Calculated properties

crystal  space group  case  measured  functional  atomic volume [Å³/atom]
YBa  Cmmm, no. 65  -  -  MACE-MPA-0 (machine-learned potential)  43
TlRhNbLi  F4̄3m, no. 216  -  -  DFT-r2SCAN  16
CdZnSnSe4  I-4  -1% biaxial strain in the (001) plane  -  DFT-PBEsol  26
Au₂NiSr  R3m, no. 160  -  -  DFT-HSE06  23
AlAuPt₂  P4/mmm, no. 123  -  -  optPBE-vdW  16
Pb₂CGe  P6₃mc, no. 186  -  -  DFT (LDA)  23
Sn₂CaS₃  I4/mmm, no. 139  uniaxially strained by +0.5% along [100]  -  DFT-PBEsol  23
VSc₃O₄Br₄  Fmm2, no. 42  under 3 GPa  -  vdW-DF2  20
Ti2IrSi3  P4/mmm  -  -  TM  14
Cu₄NiIr  P4/mmm, no. 123  -  -  r²SCAN+rVV10  12
Al₂Ge  P6₃/mmc, no. 194  -  -  PBEsol+D3  22
VCdAg₂Te₄  I4̄2m, no. 121  uniaxially strained by -1% along [001]  -  SevenNet-0 (machine-learned potential)  33
AuAgCa₂  Fm3̄m, no. 225  -  -  TPSS  24
SrBa₂SeO₆  Fm3̄m, no. 225  -  -  DFT-r2SCAN  15
VF3  Pm-3m  -  VF3 (R-3c): volume = 12.95 Å³/atom (diffraction)  optB88-vdW  14
Sn₅C₃Ge₂  I4̄m2, no. 119  -  -  DFT-r2SCAN  21